{"compound": "Ti3MoCo2Si2Ge", "space_group": "Amm2, orthorhombic", "method": "DFT (PBEsol)", "cell volume per atom [A^3/atom]": 13.6}
{"compound": "barium lead telluride BaPbTe2", "space_group": "P4/mmm, tetragonal", "method": "SCAN", "cell volume per atom [A^3/atom]": 39.4}
{"compound": "Pt2NiRu3 intermetallic", "space_group": "R3m, rhombohedral", "method": "DFT (PBEsol)", "cell volume per atom [A^3/atom]": 16.0}
{"compound": "Na2YLaTe4", "space_group": "P2/m", "method": "r²SCAN-L", "cell volume per atom [A^3/atom]": 33.0}
{"compound": "gold tin antimonide Au2SnSb", "space_group": "P4/mmm, tetragonal", "method": "DFT (PBEsol)", "cell volume per atom [A^3/atom]": 22.6}
{"compound": "CoRuAgCu intermetallic", "space_group": "Pmm2, orthorhombic", "method": "DFT-LDA", "cell volume per atom [A^3/atom]": 12.7}
{"compound": "Sr2Au10AlGa", "space_group": "P-4m2", "method": "DFT (PBEsol)", "cell volume per atom [A^3/atom]": 19.2}
{"compound": "SmIn2O4Cl", "space_group": "P4/mmm", "method": "HSE06 hybrid DFT", "cell volume per atom [A^3/atom]": 16.6}
{"compound": "GaPO4", "space_group": "P6222", "method": "HSE06 hybrid DFT", "cell volume per atom [A^3/atom]": 15.1, "experiment": "GaPO4 (P3121): volume 12.74 Å³/atom (293 K, diffraction)"}
{"compound": "barium hafnium bismuth oxide Ba2HfBiO6", "space_group": "P-1, triclinic", "method": "SevenNet-0 (machine-learned potential)", "remark": "doubtful", "cell volume per atom [A^3/atom]": 16.1}
{"compound": "Rb4ZnCdSiSn", "space_group": "Cm, monoclinic", "method": "MACE-MPA-0 (machine-learned potential)", "cell volume per atom [A^3/atom]": 38.7}
{"compound": "Mg2SeS", "space_group": "P-4m2, tetragonal", "system": "-3% axial strain in the [100] direction", "method": "HSE06 hybrid DFT", "cell volume per atom [A^3/atom]": 24.1}